How well do first-principles methods describe defect chalcopyrite CdAl2S4?

Bulk modulus. Calculations give 44 GPa with DFT (r2SCAN), 46 GPa with r²SCAN+rVV10, 40.61 GPa with PET-OMAD-S (machine-learned potential) and 40.89 GPa with DFT-PBEsol. Experiment gives 44.6 GPa (tetragonal) and 41.2 GPa (powder, 300 K, synchrotron X-ray diffraction in a diamond anvil cell).

Band gap. Calculations give 2.74 eV with vdW-DF3-opt2, 2.83 eV with DFT (LDA), 2.83 eV with PBEsol+D3(BJ), 3.36 eV with DFT (r2SCAN), 2.82 eV with DFT-PBEsol, 2.67 eV with revPBE, 4.74 eV with DD-r²SCANH, 2.92 eV with PW91, 3.51 eV with rSCAN, 4.51 eV with HISS, 4.66 eV with G0W0 with spin-orbit coupling, 4.66 eV with GW (G0W0@r²SCAN), 3.94 eV with hybrid DFT (HSE06) and 4.74 eV with DD-r²SCANH with spin-orbit coupling. Measurements give 4.2 eV (tetragonal, approximate).

Lattice constant a. Calculations give 5.634 Å with DFT-PBE, 5.522 Å with DFT-PBEsol and 5.595 Å with DFT (r2SCAN). In the lab it is 5.56 Å (tI14 defect sphalerite superstructure), 5.54 Å (295 K, synchrotron powder XRD), 5.552 Å (tetragonal, single crystal) and 5.564 Å (thiogallate).

Lattice constant c. Calculations give 10.15 Å with DFT (r2SCAN), 10.14 Å with DFT-PBEsol and 10.26 Å with DFT-PBE. Experiment gives 10.32 Å (tetragonal), 10.3 Å and 10.103 Å (CdGa2S4 type).